First-principles data

According to DFT-PBE, rhombohedral rubidium hexafluorophosphate [R-3] has a cell volume per atom of 16.7 Å3/atom.
According to r2SCAN+U+rVV10, monoclinic Cl2FMn [C2/c] has a cell volume per atom of 19.7 Å3/atom.
According to DFT-PBE, Ir2MnSi [Fm-3m] has a cell volume per atom of 13.7 Å3/atom.
According to r2SCAN+rVV10, orthorhombic LuPrSe3 [Cmcm] has a cell volume per atom of 26.1 Å3/atom. In experiments on it, the volume is 25.67 Å³/atom (193 K, diffraction).
At the r2SCAN+U+rVV10 level, monoclinic Cl6CuMn2 [C2/m] shows a cell volume per atom of 20.7 Å3/atom.
According to DFT-r2SCAN, tetragonal F6LiNiRb2 [I4/mmm] has a cell volume per atom of 13.4 Å3/atom.
According to DFT-r2SCAN, SrPtIn4 [Cmcm] has a cell volume per atom of 24.6 Å3/atom.
At the DFT-r2SCAN level, monoclinic Mn3Ni2O8 [C2/m] shows a cell volume per atom of 9.8 Å3/atom.
At the DFT-PBE level, monoclinic Br2Cl3Re3S2 [C2/m] shows a cell volume per atom of 40.3 Å3/atom.
At the r2SCAN+rVV10 level, Rb5InPb8 [R-3m] shows a cell volume per atom of 38.9 Å3/atom.
At the DFT-r2SCAN level, Si2SbAs [R3m] shows a cell volume per atom of 26.5 Å3/atom.
According to r2SCAN+rVV10, trigonal BaBiBrMg [P-3m1] has a cell volume per atom of 36.5 Å3/atom.
According to r2SCAN+rVV10, monoclinic Se2Ta6Te [C2/m] has a cell volume per atom of 20.1 Å3/atom.
At the r2SCAN+D4 level, monoclinic Ag5BiSe4 [P2/c] shows a cell volume per atom of 22.5 Å3/atom.
According to r2SCAN+rVV10, orthorhombic LaPS4Th2 [Pnma] has a cell volume per atom of 23.7 Å3/atom.
According to r2SCAN+rVV10, orthorhombic manganese selenite [Pnma] has a cell volume per atom of 12.1 Å3/atom. Experiment gives MnSeO3 (Pnma) a volume of 12.33 Å³/atom (diffraction).
According to DFT-r2SCAN, cubic Ba2HgO6W [Fm-3m] has a cell volume per atom of 15.1 Å3/atom.
According to DFT-r2SCAN, LiCr5Se8 [R3m] has a cell volume per atom of 21.1 Å3/atom.
At the DFT-r2SCAN level, rhombohedral lead metagermanate [R-3] shows a cell volume per atom of 18.1 Å3/atom. Measurements on it find a volume of 17.08 Å³/atom (293 K, diffraction).
According to DFT-r2SCAN, Li4Mn3O8 [F222] has a cell volume per atom of 8.5 Å3/atom.
According to r2SCAN+rVV10, Ra3IBr5 [Amm2] has a cell volume per atom of 37.0 Å3/atom.
At the DFT-r2SCAN level, tetragonal CuMnZn [I4mm] shows a cell volume per atom of 13.3 Å3/atom.
According to DFT-PBE, orthorhombic CuLuS3Sr [Cmcm] has a cell volume per atom of 21.4 Å3/atom. When it is measured, the volume is 21.15 Å³/atom (298 K, diffraction).
At the DFT-r2SCAN level, CuCo2O4 [P2/m] shows a cell volume per atom of 10.9 Å3/atom.
According to DFT-r2SCAN, tetragonal GeIr2SiSr [P4/nmm] (ISPIN = 1) has a cell volume per atom of 18.4 Å3/atom.
At the DFT-PBE level, monoclinic O6RhSr2Ta [P21/c] shows a cell volume per atom of 12.8 Å3/atom.
According to rev-vdW-DF2, monoclinic AgCO3 [C2/c] has a cell volume per atom of 11.7 Å3/atom.
According to DFT-HSE06, triclinic CuF6Os [P-1] has a cell volume per atom of 13.8 Å3/atom.
According to DFT-r2SCAN, tetragonal MoSb2Ti5 [P42/mcm] has a cell volume per atom of 17.4 Å3/atom.
At the DFT-r2SCAN level, ScMgCu [P-62m] (no spin) shows a cell volume per atom of 18.6 Å3/atom.
At the DFT-r2SCAN level, MgNi3InSe2 [R-3m] shows a cell volume per atom of 17.0 Å3/atom.
At the DFT-r2SCAN level, rhombohedral BeHf4N5 [R3m] shows a cell volume per atom of 11.2 Å3/atom.